Calculated properties

[HSE06+D3(BJ)] 1T-TaS2 in P-3m1: volume per atom = 18.0 Å³ per atom [experiment: TaS2 (Fmm2): volume 35.06 Å³/atom (diffraction)]
[PET-OMat-S (machine-learned potential)] As2 Fe2 O7 in C2/m (remark: doubtful: it relaxed to a cell whose proportions differ from the given one's by over 8%; without LO-TO splitting): maximum zone-center phonon frequency (no LO-TO splitting) = 932 cm-1